Crystal & Space group & Functional & Remark & ΔE$_{f}$ [eV/atom] & lab value \\
\hline
La1 Ru2 Si2 & I4/mmm & GGA-PBEsol & - & -0.90 & - \\
Ag1 Au2 Sn1 & P-6m2 & MS2 & doubtful: it includes the strain energy of another functional's geometry & 0.00 & - \\
Ag1 Cu1 In3 & P3m1 & AM05 & doubtful: it includes the strain energy of another functional's geometry & 0.04 & - \\
Mg1 Se3 Zn2 & I-4m2 & GGA-PBEsol & - & -0.84 & - \\
Al1 As2 In2 N1 & I-4m2 & r²SCAN & - & -0.24 & - \\
TiTaCu2 & P-6m2 & vdW-DF-cx & doubtful: it includes the strain energy of another functional's geometry & 0.19 & - \\
Zr2HfC3 & I4/mmm & r²SCAN & doubtful: it includes the strain energy of another functional's geometry & -1.10 & - \\
wurtzite CdTe & P6$_{3}$mc & rSCAN & doubtful: it includes the strain energy of another functional's geometry & -0.55 & CdTe (F-43m): formation enthalpy = -102 kJ/mol (298 K) \\
Al1 Ti1 W2 & P4/mmm & PET-OMAD-S (machine-learned potential) & - & 0.07 & - \\
ScAuGe & P63mc & SCAN & doubtful: it includes the strain energy of another functional's geometry & -0.98 & - \\
Mg1 S3 Zn2 & I-4m2 & PW91 & doubtful: it includes the strain energy of another functional's geometry & -1.04 & - \\
Y3AgIr2 & P-3m1 & revTPSS & doubtful: it includes the strain energy of another functional's geometry & -0.62 & - \\
Al2 Ge2 La1 & P-3m1 & RPBE & doubtful: it includes the strain energy of another functional's geometry & -0.44 & - \\
Li5 Na1 S3 & Imm2 & WC & doubtful: it includes the strain energy of another functional's geometry & -1.29 & - \\
Hg1 S1 Te1 Zn1 & R3m & r²SCAN & - & -0.43 & - \\
AlCu & Pmmn & GGA-PBE & doubtful: it includes the strain energy of another functional's geometry & -0.15 & AlCu (C2/m): formation enthalpy = -9.8 kcal/mol, or -0.212 eV/atom (298 K) \\
C2 Hf1 Ti1 & I4$_{1}$/amd & PET-OMAD-S (machine-learned potential) & - & -0.92 & - \\
rock-salt TaC & Fm-3m & LDA & doubtful: it includes the strain energy of another functional's geometry & -0.69 & formation enthalpy = -144.1 kJ/mol (compiled thermochemical value) \\
L12 AuCu3 & Pm-3m & GGA-PBE & - & -0.04 & formation enthalpy = -26.8 kJ/mol (L12) \\
Zn3STe2 & I-4m2 & GGA-PBE & - & -0.53 & - \\
Ga2 La1 & P6/mmm & GGA-PBEsol & - & -0.72 & formation enthalpy = -207.6 kJ/mol (298 K, direct synthesis calorimetry) \\
NbIr & P4/mmm & LAK & - & -0.60 & - \\
C1 Hf2 N2 Ti1 & P-3m1 & RPBE & doubtful: it includes the strain energy of another functional's geometry & -1.47 & - \\
Al3 As2 P1 & I-4m2 & PBEsol+D3 & - & -0.48 & - \\
C1 O1 Ti2 & R-3m & MACE-MPA-0 (machine-learned potential) & - & -1.88 & - \\
Li2 Na1 Sb1 & Fm-3m & r²SCAN & - & -0.69 & - \\
Se1 Zn1 & P6$_{3}$/mmc & TPSS & doubtful: it includes the strain energy of another functional's geometry & -0.43 & Se1 Zn1 (F-43m): formation enthalpy = -163 kJ/mol, or -0.845 eV/atom (298 K) \\
Cu1 Pt3 & P-6m2 & PET-OMAD-S (machine-learned potential) & - & -0.05 & - \\
Al5 Mo1 Nb1 Ti1 & P4/mmm & PET-OMat-S (machine-learned potential) & - & -0.25 & - \\
B1 Ga1 P2 & P3m1 & PET-MAD-S 1.6 (machine-learned potential) & - & -0.23 & - \\
Ge1 Mg1 Na1 & P4/nmm & GGA-PBE & - & -0.13 & - \\
Pt2GeSi & P4/mmm & PET-OMat-S (machine-learned potential) & - & -0.26 & - \\